Computed values

DFT-PBE predicts that TiSi3C4 (space group P3m1) has a bulk modulus B<sub>0</sub> of 196 GPa.

vdW-DF predicts that a neutral O vacancy (4-fold site) in LaYO3 (space group P3m1) (30-atom cell, from the pure elements) (remark: doubtful: it includes the strain energy of another functional's geometry) has a formation energy of 6.88 eV.

DFT (LDA) gives the (110) facet of thortveitite-type indium germanate (space group C2/m) (5.2 Å film) a CBM depth below vacuum of 6.27 eV.

DFT-PBE predicts that the (0001) facet of Sc<sub>2</sub>O<sub>3</sub> (scandia) (space group P-3m1) (5.6 Å film) has a calculated minimum vertical band gap of 3.919 eV. As measured, bulk Sc2O3 (bixbyite, Ia-3) has a band gap of 6.3 eV.

DFT-PBE gives a neutral N-site vacancy (V<sub>N</sub>) (site 3 of 4) in ordered In<sub>0.75</sub>Al<sub>0.25</sub>N (space group R3m) (32-atom cell, from the pure elements) a formation energy of 1.91 eV.

PET-MAD-S 1.6 (machine-learned potential) gives AuPb<sub>4</sub> (space group Ccce) a volume of 29.6 Å^3/atom.

DFT-r2SCAN gives the (10-10) surface of alpha-Zr (space group P63/mmc) (8.3 Å film) a N(E) within ~0.4 eV of E<sub>F</sub> of 1.650 states/eV per atom.

DFT-PBEsol gives the (110) facet of zinc-blende titanium carbide (space group F-43m) (10.0 Å film) a mean distance to the closest neighbouring atom of 1.984 Å, a slab thickness between the outermost nuclei of 8.143 Å and a minimum distance between any two atoms of 1.958 Å.

DFT-PBE gives the (11-20) surface of MoSiC2 (space group P63mc) (4.7 Å film) a N(E) within ~0.2 eV of E<sub>F</sub> of 0.330 states/eV per atom.

WC predicts that YScTaNbO<sub>8</sub> (space group P2) (remark: doubtful: it includes the strain energy of another functional's geometry) has a ΔH<sub>f</sub> of -3.24 eV/atom.

WC predicts that the (010) facet of CrVP<sub>2</sub> (space group Imm2) (9.4 Å film) (remark: doubtful: it includes the strain energy of another functional's geometry) has a surface energy of 2.84 J/m^2.

revPBE+D3(BJ) predicts that a neutral Ba-site vacancy (V<sub>Ba</sub>) in BaAl<sub>4</sub> (space group I4/mmm) (under +1.5% of biaxial strain in the (001) plane, 25-atom cell, Al-rich) (remark: doubtful: it includes the strain energy of another functional's geometry) has a formation energy of 3.03 eV.

MACE-MPA-0+D3(BJ) (machine-learned potential) gives Ga2TeSe (space group Cm) a bulk modulus B<sub>0</sub> of 29 GPa.

DFT-PBE gives the (100) facet of D022 niobium trialuminide (space group I4/mmm) (7.7 Å film) a N(E) within ~0.2 eV of E<sub>F</sub> of 0.585 states/eV per atom.

DFT-PBE predicts that hexagonal vanadium diboride has a volume of 7.8 Å^3/atom. Experiment gives it a volume of 7.82 Å³/atom (diffraction).

DFT-HSE06 predicts that the (100) facet of GeSc<sub>2</sub>Te<sub>4</sub> (space group I-4m2) (11.7 Å film) has an E<sub>vac</sub> − E<sub>VBM</sub> of 5.06 eV.

DFT-HSE06 predicts that TiGeO<sub>4</sub> (space group Cmmm) has a calculated minimum vertical band gap of 2.822 eV.

revPBE predicts that the (110) facet of cubic gallium phosphide (3.8 Å film) has a CBM depth below vacuum of 3.47 eV. As measured, it has an electron affinity of 3.74 eV ((110) face, photoemission ionisation energy less the band gap).

PBE+U predicts that a neutral Ti-on-Sr antisite (Ti<sub>Sr</sub>) in cubic STO (space group Pm-3m) (40-atom cell) has a net magnetic moment of the simulation cell (spin only) of 1.998 μ_B and a maximum local spin moment of 1.715 μ_B.

LAK predicts that the (10-10) surface of Li2ZrF6 (space group P-31m) (4.3 Å film) has a CBM depth below vacuum of 1.71 eV.

DFT (LDA) gives thenardite (Na2SO4) (space group Fddd) a calculated minimum vertical band gap of 4.902 eV.

PET-OMat-S+D3(BJ) (machine-learned potential) gives a Ta dopant on a Hf site (Ta<sub>Hf</sub>) (4-fold site) in ordered Hf<sub>0.75</sub>Ti<sub>0.25</sub>O<sub>2</sub> (space group Fmm2) (1 in 6) a substitutional energy of 2.92 eV.

DFT (LDA) predicts that the (10-10) facet of Fe<sub>2</sub>Ni (space group P-3m1) (13.5 Å film) (remark: doubtful) has a magnetization M of 1.77 Bohr magnetons per atom.

DFT-PBE gives monoclinic InGaO<sub>3</sub> (space group C2/m) a calculated electronic band gap of 1.60 eV. In the lab, it shows a band gap of 3.3 eV (β-Ga2O3 type, approximate).